DFT results

Within r2SCAN meta-GGA, tetragonal NpK2O4 [I4/mmm] is found to have a highest magnetic moment on any atom of 0.93 μ_B, a magnetisation μ0M of 0.00 T and a ferromagnetic stabilization energy relative to the lowest competing magnetic order of -13 meV per magnetic atom.
ZnMn2O4 [I41/amd] was studied in r²SCAN+U+rVV10, where its highest magnetic moment on any atom equals 3.32 μ_B, its magnetisation μ0M equals 0.00 T and its ferromagnetic stabilization energy relative to the lowest competing magnetic order equals -46 meV per magnetic atom.
rhombohedral FeCuF6 [R-3] was studied in r²SCANh, where its highest magnetic moment on any atom equals 4.01 μ_B, its magnetisation μ0M equals 0.36 T and its ferromagnetic stabilization energy relative to the lowest competing magnetic order equals 66 meV per magnetic atom.
Within r2SCAN meta-GGA, monoclinic CoLi5O4 [C2] is found to have a highest magnetic moment on any atom of 2.66 μ_B, a magnetisation μ0M of 0.00 T and a ferromagnetic stabilization energy relative to the lowest competing magnetic order of -34 meV per magnetic atom.
hexagonal Rh6GdSb4 [P-6m2] was studied in r2SCAN meta-GGA, where its highest magnetic moment on any atom equals 7.09 μ_B, its magnetisation μ0M equals 0.00 T, its abs(P(EF)) equals 0.0 % and its ferromagnetic stabilization energy relative to the lowest competing magnetic order equals -4 meV per magnetic atom.
tetragonal Bi2MnEu [I4/mmm] was studied in r2SCAN meta-GGA, where its highest magnetic moment on any atom equals 6.91 μ_B, its magnetisation μ0M equals 0.00 T, its abs(P(EF)) equals 0.0 % and its ferromagnetic stabilization energy relative to the lowest competing magnetic order equals -118 meV per magnetic atom. When it is measured, the ordered moment is 7 μB (tetragonal layered AMnBi2 type, single crystal, for Eu, 1.4 K, pulsed-field magnetization).
Within r²SCAN+U+rVV10, monoclinic MnNiK2Cl6 [P2_1/m] is found to have a highest magnetic moment on any atom of 4.42 μ_B, a magnetisation μ0M of 0.00 T and a ferromagnetic stabilization energy relative to the lowest competing magnetic order of -74 meV per magnetic atom.
Within r²SCAN+U, Li3Ni2Cr3O8 [F222] is found to have a highest magnetic moment on any atom of 2.47 μ_B, a magnetisation μ0M of 0.00 T and a ferromagnetic stabilization energy relative to the lowest competing magnetic order of -35 meV per magnetic atom.